First-principles data

We ran DFT-PBEsol on the Mn$_{Ag}$ defect in Li$_2$AgP (space group P6$_3$/mmc, No. 194) (1 of 6 replaced) and found that its unit-cell edge length a is 4.248 Å, its lattice parameter c is 7.615 Å, its average distance from the dopant site to its 9 nearest neighbors is 2.654 Å and its atomic volume change ΔΩ/Ω$_0$ is -1.424 %.

We ran DFT-PBEsol on the Se$_{S}$ defect (6-fold site) in a sheet of GeBi$_2$S$_2$Te$_2$ (1 of 8 replaced) and found that its unit-cell edge length a is 4.098 Å, its separation of the outermost nuclei along the surface normal is 10.52 Å, its average distance from the dopant site to its 6 nearest neighbors is 3.023 Å and its ΔA$_{atom}$/A$_{atom}$ is 0.355 %.

We ran DFT-PBE on InBP$_2$ (space group R3m, No. 160) and found that its unit-cell edge length a is 3.683 Å, its lattice parameter c is 18.93 Å, its theoretical density is 4.204 g/cm3, its average distance from each atom to its closest neighbor is 2.136 Å and its smallest interatomic separation is 1.940 Å.

We ran revTPSS on ordered Cd$_{0.75}$Hg$_{0.25}$Se (space group Pc, No. 7) (remark: doubtful: it includes the strain energy of another functional's geometry) and found that its ΔE$_f$ is -0.4 eV/atom.

We ran PBE+rVV10L on a sheet of epsilon-GaTe (space group P-6m2) (1 layer) and found that its electron affinity is 3.8 eV.

When the (111) surface of vacancy-ordered double perovskite Cs2TeCl6 (space group Fm-3m) (6.2 Å film) is calculated with DFT-PBE, the γ$_{surf}$ is 0.0 J/m^2.

We ran DFT-PBE on a sheet of AlGa5Se3S3 and found that its average distance from each atom to its closest neighbor is 2.412 Å, its separation of the outermost nuclei along the surface normal is 4.738 Å, its unit-cell edge length a is 6.437 Å, its mean Al–neighbor distance (4 nearest neighbors) is 2.449 Å and its mean Ga–neighbor distance (4 nearest neighbors) is 2.439 Å.

When the W$_{Li}$ defect in hexagonal close-packed metallic lithium (1 of 48 replaced) is calculated with BLYP, the average DOS within approximately ±0.4 eV of the Fermi level is 0.507 states/eV per atom.

When the V$_{Cd}^{0}$ defect (site 1 of 2) in CdZn$_2$S$_3$ (space group P3m1, No. 156) (simulation box of 36 atoms) is calculated with DFT-PBE (remark: doubtful: the moment doesn't fit the electron count, so bands are partly filled on this k-mesh), the total magnetic moment per cell is 0.760 μB and the max. atomic spin moment m$_s$ is 0.084 μB.

We ran PET-MAD-S 1.6+D3(BJ) (machine-learned potential) on CdTeMoO6 (space group P-421m) and found that its average volume per atom is 14 Å³/atom. When it is measured, the volume is 14.07 Å³/atom (293 K, diffraction).

When Ti3GaAl2 (space group P2/m) is calculated with WC, the average DOS within approximately ±0.2 eV of the Fermi level is 0.866 states/eV per atom.

When the Ga$_{Zn}$ defect (site 2 of 2) in Zn$_3$P$_2$S$_8$ (space group P$\bar{4}$n2, No. 118) (1 of 6 replaced) is calculated with RPBE+D3 (remark: doubtful: the moment doesn't fit the electron count, so bands are partly filled on this k-mesh), the total magnetic moment per cell is 0.700 μB and the max. atomic spin moment m$_s$ is 0.173 μB.